Simulation summary

double perovskite Cs2NaYBr6 by r2SCAN+rVV10 -> cell volume per atom 35.2 Å³ per atom [experimental value: volume 36.12 Å³/atom (diffraction)]
ScPdCu4 in F-43m by isotropic Eliashberg theory in PBEsol -> isotropic Eliashberg T_c 0.0 K
KNaLiP in P-3m1 by r²SCAN -> cell volume per atom 23.8 Å³ per atom
Sb2Te3 in R3m by HSE06 with spin-orbit coupling -> HSE06 single-axis weight of the spin polarisation at the bottom of the conduction band 50 %, CBM spin splitting (HSE06) 102 meV, bandgap calculated using HSE06 with SOC 0.19 eV, single-axis spin fraction at the valence band edge in HSE06 50 %, valence-band-edge spin splitting calculated with HSE06 84 meV, Rashba parameter at the conduction band minimum (HSE06) 1.94 eV Å [experimental value: Sb2Te3 (rhombohedral, R-3m): band gap 0.3 eV]